crystal	symmetry	case	theory	result	experiment
cubic Cs2SiH6	Fm-3m, No. 225	-2% uniaxial strain along [001]	DFT-LDA	hole conductivity effective mass (directional harmonic mean) 1.460 m0; energy relative to the unstrained structure 0.528 meV/atom; uniaxial tensile stress (negative in compression) -0.485 GPa	-
trigonal LaIrCoO6	P312, No. 149	at 8 GPa	HSE06 hybrid DFT	magnetization M 0.33 Bohr magnetons per atom	-
K2MgCoH6	P-3m1	-	GGA-PBEsol	average volume per atom 13.7 Å³ per atom	-
monoclinic C8H18N2O4	C2/m, No. 12	-	MACE-MPA-0+D3(BJ) (machine-learned potential)	average volume per atom 8.5 Å³ per atom	volume 8.38 Å³/atom (298 K, diffraction)